Simulation summary

Crystal & Space group & System & Functional & Result & observed \\
\hline
CuCo2IO6 & R3 & - & DFT-r2SCAN & density of states within about 0.2 eV of the Fermi energy 0.437 states/eV per atom; spin polarization around the Fermi energy -96.74 %; largest local magnetic moment (spin contribution) 2.608 μ_B & - \\
Co$_{3}$PO$_{8}$ & R-3m, rhombohedral & external pressure of 20 GPa & DFT-r2SCAN & optical reflectivity at a wavelength of 589 nm 21.74 %; index of refraction at 589 nm 2.739; optical extinction coefficient at a wavelength of 589 nm 0.141; index of refraction at 193 nm 1.224; optical extinction coefficient at a wavelength of 193 nm 1.656 & - \\
MgLi2SiTe4 & I-42m & - & DFT-PBEsol & atomic volume 29.6 Å3/atom & - \\
TaMoN & P4/nmm & - & PET-OMat-S (machine-learned potential) & atomic volume 12.5 Å3/atom & volume = 12.34 Å³/atom (diffraction) \\